DFT results

compound; symmetry; case; observed; method; remark; result
AlGa2Sb3; No. 6; +2% strain along [001], no Poisson relaxation; -; r²SCAN; -; "mean NN distance 2.674 Å; minimum distance from Sb to its nearest neighbors 2.671 Å; maximum distance from Sb to its first-shell neighbors 2.707 Å"
hexagonal tungsten mononitride; No. 187; -; volume 10.23 Å³/atom (diffraction); PBE; -; cell volume per atom 10.3 Å3/atom
GaNi2As; No. 26; -; -; PBE; -; cell volume per atom 13.8 Å3/atom
LaLuF6; P2/m; -; -; SevenNet-l3i5 (machine-learned potential); without LO-TO splitting; maximum zone-center phonon frequency (no LO-TO splitting) 448 cm^-1
ZnMg2O3; No. 164; under uniaxial strain of +1.6% in the [0001] direction; -; PBEsol; -; "hole effective mass (harmonic mean over directions) 1.056 m0; E_strained − E_unstrained 2.210 meV/atom; longitudinal stress in uniaxial tension (+) or compression (−) 4.679 GPa"
MoZrN2; No. 166; -; -; r²SCAN; -; "a-axis length 3.198 Å; c lattice constant 14.98 Å; mass per unit volume 8.081 g/cm³; mean NN distance 2.228 Å"
Sn5Si6; No. 15; at 4 gigapascals; -; PBEsol; -; DOS within ~0.4 eV of EF 0.449 states/eV per atom
cinnabar (mercuric sulfide); No. 154; -; -; LDA; -; hole effective mass (harmonic mean over directions) 1.013 m0
SnGe4Si7; No. 8; -; -; PBE; -; formation enthalpy 0.06 eV atom⁻¹
ordered Ga0.75Al0.25Sb; No. 160; -; -; LDA; -; "a-axis length 4.298 Å; c lattice constant 42.11 Å; mass per unit volume 5.348 g/cm³; mean NN distance 2.627 Å"
calcite-type manganese(II) carbonate; -; +2% equibiaxial strain in (10-10); unstrained MnCO3 (calcite, R-3c): ordered moment 5 μB (for Mn); PBE; -; maximum local spin moment 4.830 μB
Sn3Ge5; P3m1; -1% biaxial strain in the (0001) plane; -; PBEsol; -; cell volume per atom 26.7 Å3/atom
Ta3NbN4; C2/m; -; -; SCAN; -; DOS within ~0.4 eV of EF 0.152 states/eV per atom
HfSr2GeO6; No. 225; -; -; LDA; doubtful; electron effective mass 0.63 m0
Ga4PAsSb2; No. 40; -; -; MACE-MPA-0 (machine-learned potential); -; "GH 30.68 GPa; E_Hill 77.90 GPa"
FeNi3Si2; P-3m1; at 6 GPa; -; WC; -; "DOS within ~0.2 eV of EF 0.569 states/eV per atom; spin polarization near the Fermi level -12.97 %; maximum local spin moment 0.738 μB"
In3PdNi2; No. 65; -; -; LDA; -; formation enthalpy -0.32 eV atom⁻¹
InAlN2; P3m1; +2% biaxial strain in the (11-20) plane; Al0.5In0.5N (alloy, wurtzite, P63mc): optical gap 2.56 eV (film, sputtered on sapphire, degenerate n-type 10^20-10^21 cm-3, Burstein-Moss shifted); GLLB-SC; -; calculated Eg^dir 1.698 eV
SnTaSe4; -; atomically thin sheet, in-plane εxx = εyy = +1.2%; -; PBEsol; -; "DOS within ~0.2 eV of EF 0.282 states/eV per atom; E_strained − E_unstrained 2.574 meV/atom; mean normal membrane stress (tension positive) 0.881 N/m"
Y2Ga2AlN5; R-3m; -; -; LAK; -; calculated band-gap energy 1.68 eV
Ge2Bi2S5; -; atomically thin sheet; -; r²SCAN; -; "mean NN distance 2.719 Å; out-of-plane distance between the outermost atoms 12.88 Å; a-axis length 3.937 Å; average Bi-site bond length (6 nearest neighbors) 2.847 Å"
ordered W0.75Mo0.25Se2; No. 25; -; -; HSEsol; -; calculated Eg^dir 1.602 eV
VNbMnO6; No. 146; -; -; r²SCAN; -; maximum local spin moment 4.580 μB
Na2TaNbO6; R3; -; -; PBE; doubtful; electron effective mass 2.95 m0